First-principles data

Crystal & Symmetry & Case & Functional & Remark & Highest optical phonon frequency at Γ [1/cm] & measured \\
\hline
Sr$_2$Sn & Fm-3m & - & PET-OMAD-S (machine-learned potential) & without LO-TO splitting & 114 & - \\
Ga$_2$Al$_2$N$_3$As & P3m1 & at 5 gigapascals & GGA-PBEsol & without LO-TO splitting & 691 & - \\
Ti$_2$Sn$_3$S$_7$Se$_3$ & P3m1 & +1.5% [11-20] uniaxial strain, lateral dimensions fixed & rVV10 & without LO-TO splitting & 336 & - \\
NaAlAsH & P6$_3$mc & at 9 gigapascals & PBEsol+D3(BJ)-ATM & without LO-TO splitting & 1761 & - \\
ScHfIr$_2$ & P4/mmm & - & SevenNet-l3i5 (machine-learned potential) & without LO-TO splitting & 226 & - \\
SrPb$_5$Se$_6$ & C2/m & - & PET-OMat-S (machine-learned potential) & without LO-TO splitting & 140 & - \\
Cu$_2$HgPbS$_4$ & I-42m & - & PET-OMAD-S (machine-learned potential) & without LO-TO splitting & 286 & - \\
KSr$_2$O$_6$I & R-3 & +1.5% (11-20) biaxial strain & GGA-PBEsol & without LO-TO splitting & 687 & - \\
AgRhSe$_2$ & R-3m & - & PET-OMAD-S (machine-learned potential) & without LO-TO splitting & 218 & - \\
Y$_2$ZnCo$_3$ & R-3m & - & r²SCAN & doubtful: it relaxed to a cell whose proportions differ from the given one's by over 8%; without LO-TO splitting & 230 & - \\
Mg2Si2P3Sb & C2 & on the lattice of Mg2Si2P3As & r²SCAN & without LO-TO splitting & 503 & - \\
CrIrRu$_5$Ti & Amm2 & - & HSE & without LO-TO splitting & 240 & - \\
CS$_{14}$ & R-3m & - & SevenNet-0+D3(BJ) (machine-learned potential) & without LO-TO splitting & 1402 & - \\
c-BP & - & [001]–[110] shear strain: +4.5% & r²SCAN & without LO-TO splitting & 847 & unstrained BP (zinc blende, F-43m): highest zone-centre phonon 794 cm⁻¹ (300 K, Raman scattering) \\
rhombohedral KNbO$_3$ & - & -1% (11-20) biaxial strain & GGA-PBEsol & without LO-TO splitting & 563 & unstrained KNbO3 (R3m): highest zone-centre phonon 600 cm⁻¹ (A1(TO) frequency) \\
IrCu$_3$Ag$_2$ & P-3m1 & - & HSE & without LO-TO splitting & 222 & - \\